DFT results

Compound & Symmetry & Case & Theory & Remark & Result & expt. \\
\hline
InAlO₃ & Cm & - & DFT-PBE & - & density 5.407 g/cm³; mean distance to the nearest neighbour 1.909 Å; lattice constant b 3.178 Å; lattice constant c 5.969 Å & - \\
α-SnSe & Pnma & two-dimensional crystal, 1 layer & HSE06@PBE & - & electron affinity 3.23 eV & SnSe (orthorhombic (GeS-type, Pnma)): electron affinity = 4.03 eV ((100) face, photoemission plus optical absorption) \\
YNi₂B₂C(100) slab & I4/mmm & 3.5 Å film & DFT-PBE & - & work function 4.30 eV & - \\
MnCo₆Pt & P4/mmm & - & PET-OMat-S (machine-learned potential) & - & shear modulus (Hill average) 87.46 GPa; Young's modulus (Hill average) 190.8 GPa; elastic constant C11 153.7 GPa; elastic constant C12 59.14 GPa; elastic constant C13 37.11 GPa; elastic constant C33 131.5 GPa & - \\
Hf₃Zr₅N₈ & P6̄m2 & - & DFT (LDA) & - & lattice constant a 3.129 Å; lattice constant c 21.57 Å & - \\
NaPd3 & I4/mmm & (100) surface, 7.9 Å film & DFT-PBEsol & - & work function 4.07 eV & - \\
GeCrTe3 & R-3 & sheet, 1 layer & PET-OMat-S+D3(BJ) (machine-learned potential) & - & cleavage energy 0.42 J/m² & - \\
TiWPd₂Si₄ & P4/mmm & neutral antisite Pd on the W sublattice (Pd(W)), 32-atom cell, from the pure elements & DFT-PBEsol & - & defect formation energy -0.29 eV & - \\
TiSiC2 & P3m1 & V substituting for Ti (site 1 of 3), 1 in 9 & DFT-PBEsol & - & substitution energy 0.54 eV & - \\
alpha-GeTe & - & neutral antisite Te on the Ge sublattice (Te(Ge)), 32-atom cell & DFT-HSE06 & - & net spin moment of the cell 2 μB; largest spin moment on one atom 0.517 μB & - \\
YScSi2O7 & C2 & neutral O vacancy (site 1 of 4), 33-atom cell, from the pure elements & WC & doubtful: it includes the strain energy of another functional's geometry & defect formation energy 6.10 eV & - \\
SnGeSi₄ & Imm2 & - & HSE06@PBE & - & theoretical smallest direct gap 0.923 eV & - \\
ilmenite CdSnO3 & R-3 & (0001) surface, 20.0 Å film & PBE+D3 & - & electron affinity 5.11 eV & - \\
Ru₂Ir(0001) slab & P3̄m1 & 6.6 Å film & DFT-PBEsol & - & surface energy 3.05 J/m² & - \\
NbWSe₄ & P6̄m2 & neutral missing W atom (v(W)), 24-atom cell & optB88-vdW & doubtful & density of states within about 0.4 eV of the Fermi level 0.756 states/eV per atom & - \\
TaC & - & (110) film, about 9 Å thick & DFT-PBE & - & work function 3.99 eV & - \\
BaSnS₂ & - & (010)-oriented film, about 12 Å thick, with Sr for the outermost Ba & DFT-PBE & - & ionization potential 4.17 eV & - \\
LaB2O4Cl & P-1 & Co substituting for B (site 1 of 2), 1 in 8 & revPBE+U & - & net spin moment of the cell 4 μB; largest spin moment on one atom 3.061 μB & - \\
In₃Sn(010) slab & Cm & 5.5 Å film & r2SCAN+D3(BJ)+SOC & - & work function 4.22 eV & - \\
In3AlGa2S2Se4 & Cm & - & PBE0@PBE & - & theoretical band gap 2.05 eV & - \\
LaNiBN(001) slab & P4/nmm & 14.7 Å film & DFT-r2SCAN & - & work function 2.16 eV & - \\
w-BN & P63mc & (11-20) surface, 5.1 Å film & HSE06@PBE & - & electron affinity 1.96 eV & BN (cubic, F-43m): electron affinity = -0.3 eV \\
SnGeS₂Se₂ & Pm & two-dimensional crystal, 1 layer & vdW-DF-C09 & doubtful & ionization potential 5.94 eV & - \\
Ag₁₁CuSn₄ & Fmm2 & - & DFT-PBE & - & lattice constant a 9.571 Å; lattice constant b 12.01 Å; lattice constant c 10.62 Å & - \\